| compound | symmetry | case | observed | functional | remark | result |
|---|---|---|---|---|---|---|
| Zn3HgCdTe5 | No. 160 | tellurium-site bromine (Br_{Te}) (site 1 of 5), 1 out of 20 | - | DFT (r2SCAN) | - | lattice parameter along the a axis 4.470 angstrom; lattice parameter c 54.63 angstrom; mean dopant-site bond length (CN = 4) 2.848 angstrom; ΔV_atom/V_atom 0.970 % |
| α-V2O5 | Pmmn | Li substituting for V, 1 in 8 | - | DFT (r2SCAN) | - | lattice parameter along the a axis 3.485 angstrom; length of lattice vector b 11.68 angstrom; lattice parameter c 4.572 angstrom; mean dopant-site bond length (CN = 5) 2.040 angstrom; ΔV_atom/V_atom 4.258 % |
| titanium trialuminide (TiAl3) | No. 139 | aluminum-site tantalum (Ta_{Al}) (site 5 of 5), 8.33% Ta doping | - | DFT (r2SCAN) | - | lattice parameter along the a axis 3.884 angstrom; lattice parameter c 33.52 angstrom; mean dopant-site bond length (CN = 12) 2.831 angstrom; ΔV_atom/V_atom 1.390 % |
| D03 triiron silicide | - | iron-site rhenium (Re_{Fe}) (next to 8 Fe), 1 out of 24 | - | DFT (r2SCAN) | - | lattice parameter along the a axis 5.651 angstrom; mean dopant-site bond length (CN = 8) 2.507 angstrom; ΔV_atom/V_atom 1.596 % |
| delafossite AgScO2 | - | oxygen-site hydrogen (H_{O}), 1 out of 26 | - | DFT (r2SCAN) | - | lattice parameter along the a axis 3.206 angstrom; lattice parameter c 18.68 angstrom; mean dopant-site bond length (CN = 4) 2.196 angstrom; ΔV_atom/V_atom 0.544 % |
| Ta2Ba2O7 | No. 63 | - | - | DFT (r2SCAN) | - | lattice parameter along the a axis 4.040 angstrom; length of lattice vector b 27.44 angstrom; lattice parameter c 5.880 angstrom |
| 211 MAX phase AlNb2C | - | carbon-site sulfur (S_{C}), 1 out of 8 | - | DFT (r2SCAN) | - | lattice parameter along the a axis 3.133 angstrom; lattice parameter c 13.97 angstrom; mean dopant-site bond length (CN = 6) 2.324 angstrom; ΔV_atom/V_atom 2.087 % |
| Ba2VO4 | P21/c | P substituting for O (site 3 of 4), 1 in 16 | - | DFT (r2SCAN) | - | lattice parameter along the a axis 5.976 angstrom; length of lattice vector b 7.970 angstrom; lattice parameter c 12.00 angstrom; mean distance between the dopant and the closest atom 2.135 angstrom; ΔV_atom/V_atom 3.912 % |
| Zn5Mg2O7 | No. 12 | zinc-site gallium (Ga_{Zn}) (site 1 of 3), 1 out of 15 | - | DFT (r2SCAN) | - | lattice parameter along the a axis 10.02 angstrom; length of lattice vector b 3.020 angstrom; lattice parameter c 9.032 angstrom; mean dopant-site bond length (CN = 6) 2.039 angstrom; ΔV_atom/V_atom 1.147 % |
| GaInScN3 | No. 156 | scandium-site yttrium (Y_{Sc}) (site 2 of 2), 1 out of 6 | - | DFT (r2SCAN) | - | lattice parameter along the a axis 3.428 angstrom; lattice parameter c 16.48 angstrom; mean dopant-site bond length (CN = 4) 2.217 angstrom; ΔV_atom/V_atom 1.449 % |
| GaZnCo2Ir2Ti2 | No. 115 | titanium-site tungsten (W_{Ti}) (site 2 of 2), 1 out of 8 | - | DFT (r2SCAN) | - | lattice parameter along the a axis 4.243 angstrom; lattice parameter c 5.990 angstrom; mean dopant-site bond length (CN = 8) 2.576 angstrom; ΔV_atom/V_atom 0.660 % |
| orthorhombic palladium monosilicide | - | - | a = 5.65, b = 3.4, c = 6.15 Å (powder, X-ray diffraction, on the paper's own axes) | DFT (r2SCAN) | doubtful: the k-mesh, or the interpolation on it, may be too coarse | lattice parameter along the a axis 5.598 angstrom; length of lattice vector b 3.430 angstrom; lattice parameter c 6.150 angstrom |
| Co2BaP4 | No. 139 | - | - | DFT (r2SCAN) | - | lattice parameter along the a axis 6.580 angstrom; lattice parameter c 5.528 angstrom; crystal density 5.261 g/cm^3; mean nearest-neighbour distance 2.317 angstrom; mean Ba–neighbor distance (24 nearest neighbors) 3.487 angstrom |
| NiCo3 | No. 166 | - | - | DFT (r2SCAN) | - | lattice parameter along the a axis 2.465 angstrom; lattice parameter c 24.33 angstrom; crystal density 9.164 g/cm^3; mean nearest-neighbour distance 2.465 angstrom; minimum distance between any two atoms 2.465 angstrom |
| YIrBi | P31m | - | - | DFT (r2SCAN) | - | lattice parameter along the a axis 7.613 angstrom; lattice parameter c 4.016 angstrom |
| macedonite (lead(II) titanate) | - | - | a = 3.903, c = 4.154 Å (tetragonal perovskite, 293 K), density 7.9 g/cm³ (single crystal) | DFT (PBEsol) | - | lattice parameter along the a axis 3.875 angstrom; lattice parameter c 4.190 angstrom; crystal density 7.997 g/cm^3; mean nearest-neighbour distance 1.999 angstrom; mean Ti–neighbor distance (5 nearest neighbors) 1.929 angstrom |
| Ge2Si3 | C2/c | - | - | hybrid DFT (HSE06) | - | lattice parameter along the a axis 12.35 angstrom; length of lattice vector b 5.520 angstrom; lattice parameter c 8.731 angstrom; crystal density 3.622 g/cm^3; mean nearest-neighbour distance 2.369 angstrom; conventional unit-cell parameter β 135.0 ° |
| SrLa2S2F4 | I4/mmm | Bi substituting for S, 1 in 8 | - | hybrid DFT (HSE06) | - | lattice parameter along the a axis 4.090 angstrom; lattice parameter c 20.04 angstrom; mean dopant-site bond length (CN = 9) 3.222 angstrom; ΔV_atom/V_atom 3.024 % |
| Ag6SrF8 | No. 148 | fluorine-site bromine (Br_{F}) (7-fold site), 1 out of 16 | - | DFT (PBEsol) | - | lattice parameter along the a axis 9.167 angstrom; lattice parameter c 9.826 angstrom; mean dopant-site bond length (CN = 7) 2.778 angstrom; ΔV_atom/V_atom 4.093 % |
| Mo9W11HfC21 | No. 157 | - | - | DFT (r2SCAN) | - | lattice parameter along the a axis 5.063 angstrom; lattice parameter c 19.83 angstrom |
| Mg3BN3 | P63/mmc | Se substituting for N (5-fold site), 1 in 24 | - | DFT (r2SCAN) | - | lattice parameter along the a axis 3.597 angstrom; lattice parameter c 16.05 angstrom; mean dopant-site bond length (CN = 5) 2.431 angstrom; ΔV_atom/V_atom 3.915 % |
| TiS | P63/mmc | Gd substituting for Ti, 1 in 18 | - | DFT (PBEsol) | - | lattice parameter along the a axis 3.241 angstrom; lattice parameter c 6.452 angstrom; mean dopant-site bond length (CN = 6) 2.591 angstrom; ΔV_atom/V_atom 2.864 % |
| MgAl2O4 spinel | Fd-3m | Sn substituting for Mg, 1 in 8 | - | hybrid DFT (HSE06) | - | lattice parameter along the a axis 8.149 angstrom; mean dopant-site bond length (CN = 4) 2.158 angstrom; ΔV_atom/V_atom 2.651 % |
| PtPdSb2 | No. 164 | antimony-site tin (Sn_{Sb}), 1 out of 18 | - | DFT (r2SCAN) | - | lattice parameter along the a axis 4.131 angstrom; lattice parameter c 5.615 angstrom; mean dopant-site bond length (CN = 6) 2.765 angstrom; ΔV_atom/V_atom -0.152 % |